First-principles data

With HSE06, we obtain for W3MoS8 (#187) a theoretical band gap of 1.31 eV. Measurements on Mo0.25W0.75S2 (alloy, P63/mmc) find a band gap of 2.27 eV (1 layer, 300 K, scanning tunnelling spectroscopy).
Calculations on CdZn3Te4 (#121) with HSE06 yield a theoretical band gap of 2.00 eV.
With rev-vdW-DF2, we obtain for antimony pentachloride (SbCl5) (#194) a theoretical band gap of 1.28 eV.
Calculations on CuAl2Se3I (#8) with HSE06 yield a theoretical band gap of 2.35 eV.